Computed values

compound; space group; case; functional; remark; result; experiment
Te2PbO6; P21/c; -; MACE-MPA-0 (machine-learned potential); doubtful: it relaxed to a cell whose proportions differ from the given one's by over 8%; bulk modulus B 29 GPa; -
orthorhombic GaAlPSb; Pmm2; -; PBE; -; average volume per atom 25 Å³/atom; -
cubic ZrS2; Fm-3m; -; PBEsol; -; average volume per atom 20 Å³/atom; -
trigonal MgCd3S2Se2; P3m1; -; r2SCAN; without LO-TO splitting; maximum zone-center phonon frequency (no LO-TO splitting) 354 cm-1; -
PtSTe; P-6m2; -; PBE+D3(BJ); -; "volumetric mass density 9.541 g/cm^3; mean nearest-neighbor separation 2.593 Å; cell length a 3.592 Å; lattice parameter c 11.05 Å; mean bond length between the Pt site and its 6 nearest neighbours 2.593 Å"; -
ScAlN2; P2/m; -; PBEsol; -; "volumetric mass density 4.232 g/cm^3; mean nearest-neighbor separation 2.103 Å; cell length a 5.236 Å; unit cell dimension b 3.031 Å; lattice parameter c 10.03 Å; ∠(a, c) of the conventional cell 99.91 degrees"; -
Cd3ZnSe4; P3m1; -0.75% biaxial strain in the (0001) plane; MACE-MPA-0 (machine-learned potential); -; "energy relative to the unstrained structure 0.795 meV atom⁻¹; mean in-plane stress σ∥ (positive = tensile) -0.600 GPa"; -
CuCrP2S6; C2; -; rev-vdW-DF2; -; average volume per atom 19 Å³/atom; CuCrP2S6 (Pc): volume 19.53 Å³/atom (diffraction)
cubic Ca2OsH6; Fm-3m; +2% biaxial (110) strain at constant perpendicular cell length; PBEsol; without LO-TO splitting; maximum zone-center phonon frequency (no LO-TO splitting) 1922 cm-1; -
orthorhombic NbBi2O6; Pbca; at p = 10 GPa; r2SCAN; -; average volume per atom 12 Å³/atom; NbBi2O6 (Pbca) at ambient pressure: volume 13.63 Å³/atom (295 K, diffraction)
trigonal GeBiSb3Te7; P3m1; -; rev-vdW-DF2; -; calculated direct band gap 0.172 eV; -
tetragonal InBN2; P-4m2; -; PBE+D3(BJ); -; lowest zone-centre optic mode frequency (negative when imaginary) 243.6 cm-1; -
SrCaZr2O6; P4/mmm; -; r2SCAN; -; heat of formation -3.5 eV atom⁻¹; -
tetragonal Sn2HfNbO6; P4/mmm; -; WC; -; electronic density of states near the Fermi level (within about 0.2 eV) 0.338 states/eV per atom; -
Cs2Mn6O7; P42/mnm; -; r2SCAN; -; net magnetization 0.0 μB/atom; -
MgInAlO4; R3m; -; PBEsol; -; bulk modulus B 160 GPa; -